scheelite-type zirconium(IV) silicate was studied in HSE06@PBE, where its computed smallest direct gap equals 6.422 eV. Within PBEsol, MgCdSe2 (P3m1) is found to have a computed smallest direct gap of 1.299 eV. orthorhombic Al$_3$B$_5$N$_8$ (Pmm2, orthorhombic) (at a pressure of 1.5 GPa) was studied in r2SCAN, where its computed smallest direct gap equals 4.172 eV. Within rev-vdW-DF2, monoclinic AlBN$_2$ (C2/m, monoclinic) (at a pressure of 4.5 GPa) is found to have a computed smallest direct gap of 2.848 eV. Within r²SCANh, La4CuAlO8 (C2/m) is found to have a computed smallest direct gap of 1.244 eV. In experiments on CuBiSeCl2 (Pnma), the band gap is 1.33 eV (powder, 300 K, diffuse reflectance). orthorhombic CuBiSeCl$_2$ (Cmcm, orthorhombic) was studied in HSEsol, where its computed smallest direct gap equals 1.646 eV. Within HSE06@PBE, a two-dimensional crystal of ordered Hf$_{0.5}$Zr$_{0.5}$S$_2$ is found to have a computed smallest direct gap of 2.235 eV. Within HSE06@PBE, monoclinic In$_6$P$_5$As (Cm, monoclinic) (-1% strain applied along the [001] axis) is found to have a computed smallest direct gap of 1.175 eV. orthorhombic W$_2$MoO$_9$ (Cmmm, orthorhombic) (+2% biaxial strain parallel to (001)) was studied in WC, where its computed smallest direct gap equals 0.836 eV. rhombohedral BiSb$_3$Se$_6$ (R3m, rhombohedral) was studied in LAK, where its computed smallest direct gap equals 0.229 eV. Within HSE06, tetragonal KNa$_2$AsO$_4$ (I-42m, tetragonal) (keeping the KAg$_2$AsO$_4$ lattice) is found to have a computed smallest direct gap of 5.700 eV. PbZnS2 (P3m1) was studied in HSE06@PBE, where its computed smallest direct gap equals 2.215 eV. Within HSE06@PBE, MgHg2ZnSe4 (Pmm2) is found to have a computed smallest direct gap of 0.982 eV. Within PBE, monoclinic BaSrHfZrO$_6$ (P2/m, monoclinic) (at a pressure of 4 GPa) is found to have a computed smallest direct gap of 3.552 eV. Within GW (G0W0@PBE), orthorhombic ordered Hf$_{0.5}$Zr$_{0.5}$O$_2$ (Cmmm, orthorhombic) (+0.8% strain applied along the [001] axis) is found to have a computed smallest direct gap of 5.247 eV. In the lab, GaP (P63mc) shows a band gap of 2.19 eV (nanostructure, film, 10 K, photoluminescence excitation). Within GW (G0W0@PBE), wurtzite gallium monophosphide (+1% biaxial strain parallel to (0001)) is found to have a computed smallest direct gap of 1.721 eV.